CaSnN₂ (space group Pna2₁) / evGW0 from r2SCAN / evGW0 direct band gap: 2.74 eV; vs experimental value: CaSnN2 (R-3m): band gap 2.3 eV (UV-vis diffuse reflectance)
CsPF6 (space group R-3m) / evGW0 from PBE / evGW0 direct band gap: 13.41 eV
Na₄HgAs₂ (space group R3̄m) / evGW0 from r2SCAN / evGW0 direct band gap: 2.05 eV
Sc₂(SO₃)(SO₄)₂ (space group P1̄) / evGW0 from r2SCAN / evGW0 direct band gap: 8.05 eV
Mg2B2O5 (space group P-1) / evGW0 from r2SCAN / evGW0 direct band gap: 9.29 eV
MgBe₃O₄ (space group Pmn2₁) / evGW0 from r2SCAN / evGW0 direct band gap: 9.64 eV
ZnZrTa2O8 (space group P2) / evGW0 from PBE / evGW0 direct band gap: 5.87 eV
Cs₂SnI₂Cl₂ (space group Fmm2) / evGW0 from PBE / evGW0 direct band gap: 2.73 eV; vs experimental value: Cs2SnI2Cl2 (I4/mmm): optical gap 2.62 eV (powder, diffuse reflectance)
ordered Zr₀.₇₅Ti₀.₂₅O₂ (space group I4̄2m) / evGW0 from r2SCAN / evGW0 direct band gap: 5.95 eV
Li₂BeF₄ (space group Fd3̄m) / evGW0 from PBE / evGW0 direct band gap: 14.83 eV
CsZnCl3 (space group Pm-3m) / evGW0 from PBE / evGW0 direct band gap: 4.29 eV
CaP2N4 (space group I-4) / evGW0 from PBE / evGW0 direct band gap: 7.13 eV
LiCu₃TiS₄ (space group P4̄3m) / evGW0 from PBE / evGW0 direct band gap: 3.05 eV
Y₂(OH)₃F₃ (space group P6̄) / evGW0 from r2SCAN / evGW0 direct band gap: 8.97 eV
NaHSO4 (space group P1) / evGW0 from PBE / evGW0 direct band gap: 10.13 eV
elpasolite Cs₂KScCl₆ / evGW0 from r2SCAN / evGW0 direct band gap: 8.35 eV
anhydrite (CaSO₄) / evGW0 from r2SCAN / evGW0 direct band gap: 10.64 eV
LiAuS (space group Fddd) / evGW0 from r2SCAN / evGW0 direct band gap: 2.58 eV
InSiSe₃ (space group R3̄) / evGW0 from r2SCAN / evGW0 direct band gap: 2.39 eV
Be2B2O5 (space group Cmc21) / evGW0 from r2SCAN / evGW0 direct band gap: 11.71 eV
SrP₂O₆ (space group C2) / evGW0 from PBE / evGW0 direct band gap: 9.26 eV
ordered K₂.₅Na₀.₅P (space group P6̄m2) / evGW0 from r2SCAN / evGW0 direct band gap: 1.30 eV
ZrSiO₄ (space group I4₁/amd) / evGW0 from r2SCAN / evGW0 direct band gap: 7.95 eV
Ca₂BrClF₂ (space group P4mm) / evGW0 from PBE / evGW0 direct band gap: 8.80 eV